Simulation summary

1. C₁₄H₂₈N₂O₄ (P1̄, No. 2): r2SCAN+rVV10 volume 7.9 Å^3/atom; vs observed: volume 8.64 Å³/atom (296 K, diffraction)
2. C4H3BrClN3 (P21/c): r2SCAN+rVV10 mean C Bader volume 8.1 Å^3, mean H Bader volume 3.8 Å^3, mean N Bader volume 15.8 Å^3, mean Br Bader volume 34.4 Å^3, mean Cl Bader volume 29.3 Å^3
3. La₆CSe₃S₂ (C2/m, No. 12): r2SCAN+rVV10 ratio of absorption cross-section to particle volume for a small sphere suspended in water at wavelengths of 400 to 700 nm 15 μm²/μm³, ratio of absorption cross-section to particle volume for a small sphere suspended in water at wavelengths of 700 to 1350 nm 24 μm²/μm³
4. K2MoCl6 (C2/m): r2SCAN+U+rVV10 ρ_calc 2.75 g/cm3
5. Na2TlTiCl6 (P1): r2SCAN+U+rVV10 titanium site moment 0.84 μB
6. MnSc₂NpO₈ (Cmmm, No. 65): r2SCAN VB1–VB2 splitting in the spin channel of the VBM 0.04 eV
7. KMnCrF6 (P-31c): r2SCAN+U shifted to the HSE06 gap direct optical absorption onset E_onset at 1 μm⁻¹ 5.11 eV, calculated absorption onset energy minus bandgap 0.01 eV, direct optical absorption onset E_onset at 10 μm⁻¹ 5.21 eV, direct absorption coefficient at 589 nm 0.00 per μm, η_max of an ideal 0.5 μm thick solar cell (direct transitions only) 0.0 %
8. Sr₅Rh (Pnma, No. 62): r2SCAN net spin moment 0.04 μB/atom
9. La₂Pd₄Al₅ (Fmmm, No. 69): r2SCAN per-atom electron population of the occupied Al(3p) states 2.2, EF-referenced center of mass of the occupied Al 3p partial DOS -3.02 eV
10. CaYbInSe4 (Pnma): r2SCAN+rVV10 In quadrupolar coupling magnitude 79.2 MHz, highest pure quadrupole resonance frequency of indium 12.7 MHz
11. Ta₃AlC₂ MAX phase: r2SCAN N(EF) 0.071 per eV per atom
12. TlSO₂Cl (P2₁, No. 4): r2SCAN+rVV10 shifted to the HSE06 gap real part of the refractive index at 589 nm with the electric field 37° off the a axis 1.87, refractive index (589 nm, 11° from c) 2.04, refractive index at 589 nm for light polarized along b 2.06
13. RbAcCoO₄ (P2₁/m, No. 11): HSE06 calculated band gap 3.15 eV
14. Sr₂MgRh₃As₄ (P4̄m2, No. 115): r2SCAN compression modulus 98 GPa
15. C₁₄H₂₂O₈P₂S₂ (P1̄, No. 2): r2SCAN+rVV10 elastic tensor component C45 -0.6 GPa, elastic tensor component C46 1.2 GPa, elastic tensor component C56 1.0 GPa
16. La4Ce3AcN8 (R-3m): r2SCAN per-atom electron population of the occupied La(5d) states 1.4, EF-referenced center of mass of the occupied La 5d partial DOS -2.41 eV, per-atom electron population of the occupied La(4f) states 0.2, EF-referenced center of mass of the occupied La 4f partial DOS -2.16 eV, per-atom electron population of the occupied Ce(5d) states 1.6, EF-referenced center of mass of the occupied Ce 5d partial DOS -2.55 eV
17. C₂H₄LiO₅P (P2₁/c, No. 14): r2SCAN+rVV10 shifted to the HSE06 gap real part of the refractive index at 589 nm with the electric field 37° off the a axis 1.52, refractive index at 589 nm for light polarized along b 1.60, refractive index (589 nm, 41° from c) 1.65
18. Cs₃CuMn₂Cl₉ (C2/m, No. 12): HSE06 calculated minimum direct band gap 1.55 eV
19. Cs₄RbK₃F₈ (R3̄m, No. 166): r2SCAN + SOC valence-band spin splitting 0.00 meV, spin-splitting parameter α of the valence band 0.00 eV Å, spin splitting ΔCB 0.00 meV, conduction-band spin-splitting constant α 0.00 eV Å
20. Fe4AlGe (C2/m): r2SCAN per-atom electron population of the occupied Fe(3d) states 6.8, EF-referenced center of mass of the occupied Fe 3d partial DOS -2.73 eV, per-atom electron population of the occupied Al(3p) states 2.6, EF-referenced center of mass of the occupied Al 3p partial DOS -4.38 eV, per-atom electron population of the occupied Ge(4s) states 1.4, EF-referenced center of mass of the occupied Ge 4s partial DOS -10.03 eV
21. VRuAs (Pnma, No. 62): r2SCAN PDOS(EF) of vanadium 3d orbitals per eV per atom of V 0.27, PDOS(EF) of ruthenium 4d orbitals per eV per atom of Ru 0.11, PDOS(EF) of arsenic 4s orbitals per eV per atom of As 0.003, PDOS(EF) of arsenic 4p orbitals per eV per atom of As 0.032
22. Gd₂IrO₆ (P2₁2₁2₁, No. 19): r2SCAN per-atom electron population of the occupied Gd(5d) states 1.1, VBM-referenced center of mass of the occupied Gd 5d partial DOS -3.28 eV, per-atom electron population of the occupied Gd(4f) states 7.1, VBM-referenced center of mass of the occupied Gd 4f partial DOS -2.82 eV, per-atom electron population of the occupied Ir(5d) states 6.0, VBM-referenced center of mass of the occupied Ir 5d partial DOS -4.93 eV
23. Na₄Pu₃MoN₈ (Cm, No. 8): r2SCAN per-atom electron population of the occupied Pu(6d) states 1.7, VBM-referenced center of mass of the occupied Pu 6d partial DOS -3.50 eV, per-atom electron population of the occupied Pu(5f) states 5.0, VBM-referenced center of mass of the occupied Pu 5f partial DOS -1.49 eV, per-atom electron population of the occupied Mo(4d) states 3.8, VBM-referenced center of mass of the occupied Mo 4d partial DOS -4.31 eV
24. Sr₄Mg₃Ga (P4/mmm, No. 123): r2SCAN reflectance trough wavelength 660 nm, reflectivity at the bottom of the spectral dip 55 %